Computed values

Au3Sb (Pmmn, #59) | PBEsol (remark: doubtful: the k-mesh, or the interpolation on it, may be too coarse) | a 4.532 Å | lattice parameter b 5.856 Å | c-axis length 5.813 Å
Nb4Mo5 (I4/mmm, #139), Zr substitutional on Nb, substituted fraction x = 1/12 | r2SCAN | a 9.678 Å | c-axis length 3.207 Å | mean distance between the dopant and its 14 nearest neighbours 3.014 Å | volume change per atom 0.701 %
Mg2Zn3S5 (Imm2, #44), Se substitutional on S (next to 3 Mg and 1 Zn), substituted fraction x = 1/15 | r2SCAN | a 3.892 Å | lattice parameter b 19.60 Å | c-axis length 5.499 Å | mean distance between the dopant and its 4 nearest neighbours 2.502 Å | volume change per atom 0.976 %
Cd4Zn4SSe7 (Pm, #6) | r2SCAN | a 6.760 Å | lattice parameter b 4.114 Å | c-axis length 14.50 Å
In2Ge2O7 (Fd-3m), Co substituting for In, 1 in 8 | HSE06 | a 9.683 Å | mean distance between the dopant and its 2 nearest neighbours 1.981 Å | volume change per atom -1.094 %
ZrTaNb4N6 (P3m1, #156), W substitutional on Nb (site 4 of 4), substituted fraction x = 1/16 | r2SCAN | a 2.987 Å | c-axis length 16.79 Å | mean distance between the dopant and its 6 nearest neighbours 2.168 Å | volume change per atom -0.274 %
La2Pt2In (P4/mbm, #127), Al substitutional on In, substituted fraction x = 1/6 | r2SCAN | a 7.907 Å | c-axis length 3.939 Å | mean distance between the dopant and its 4 nearest neighbours 2.973 Å | volume change per atom -0.567 %
LaFeAl4 (Pmma, #51) | r2SCAN | a 7.677 Å | lattice parameter b 4.065 Å | c-axis length 7.028 Å
CaMg2Zn9 (C2/m) | r2SCAN | a 9.065 Å | lattice parameter b 5.235 Å | c-axis length 8.861 Å | mass density 5.691 g/cm³ | mean distance to the closest neighbouring atom 2.671 Å | interaxial angle β in the conventional cell 110.0 °
BaCa2MgSi2O8 (P-3, #147), Fe substitutional on Si, substituted fraction x = 1/6 | r2SCAN | a 5.440 Å | c-axis length 6.838 Å | mean distance between the dopant and its 4 nearest neighbours 1.773 Å | volume change per atom 1.092 %
Cu13Zn3 (P-6m2, #187) | r2SCAN | a 5.108 Å | c-axis length 8.342 Å
CrFeNi6 (P4/mmm), Au substituting for Ni (next to 2 Cr, 2 Fe and 8 Ni), 1 in 24 | r2SCAN | a 3.554 Å | c-axis length 7.125 Å | mean distance between the dopant and its 12 nearest neighbours 2.581 Å | volume change per atom 2.440 %
CuCdAlTe3 (Cm, #8), Mn substitutional on Cu, substituted fraction x = 1/6 | r2SCAN | a 14.54 Å | lattice parameter b 4.459 Å | c-axis length 6.212 Å | mean distance between the dopant and its 4 nearest neighbours 2.728 Å | volume change per atom 1.801 %
Pb3S2Te (P-1) | r2SCAN | a 4.353 Å | lattice parameter b 7.505 Å | c-axis length 11.55 Å
Al7As5Sb2 (I-4m2, #119), Se substitutional on Sb, substituted fraction x = 1/4 | r2SCAN | a 4.085 Å | c-axis length 40.66 Å | mean distance between the dopant and its 4 nearest neighbours 2.562 Å | volume change per atom -1.696 %
A15 Nb3Pt (Pm-3n) | PBEsol | a 5.132 Å [measured: a = 5.15 Å (experimental value quoted from earlier compilations)]
h-YInO3, Pb substitutional on In, substituted fraction x = 1/6 | r2SCAN | a 6.325 Å | c-axis length 12.36 Å | mean distance between the dopant and its 5 nearest neighbours 2.246 Å | volume change per atom 1.866 %
MgBe2Zn2S5 (R3m, #160), Al substitutional on Zn (site 2 of 2), substituted fraction x = 1/6 | r2SCAN | a 3.689 Å | c-axis length 46.04 Å | mean distance between the dopant and its 4 nearest neighbours 2.268 Å | volume change per atom -0.017 %
Mg15Bi (P-6m2, #187) | r2SCAN | a 6.393 Å | c-axis length 10.33 Å
Pt2In3 (P-3m1, #164), Sb substitutional on In (6-fold site), substituted fraction x = 1/18 | PBEsol | a 4.547 Å | c-axis length 5.572 Å | mean distance between the dopant and its 6 nearest neighbours 2.770 Å | volume change per atom 0.706 %
IrS2O8 (C2/m, #12) | r2SCAN+D3(BJ) | a 9.467 Å | c-axis length 4.587 Å
CdZn4O5 (I-4, #82), N substitutional on O (next to 1 Cd and 3 Zn), substituted fraction x = 1/15 | HSE06 | a 7.376 Å | c-axis length 4.683 Å | mean distance between the dopant and its 4 nearest neighbours 2.056 Å | volume change per atom 0.403 %
Ba2Zn2Al (C2/m) | r2SCAN | a 11.51 Å | lattice parameter b 5.037 Å | c-axis length 11.64 Å | mass density 4.815 g/cm³ | mean distance to the closest neighbouring atom 2.928 Å | interaxial angle β in the conventional cell 117.9 °
Y5SiSe4 (I4/m) | r2SCAN | a 9.166 Å | c-axis length 5.776 Å | mass density 5.397 g/cm³ | mean distance to the closest neighbouring atom 2.836 Å | minimum interatomic distance 2.783 Å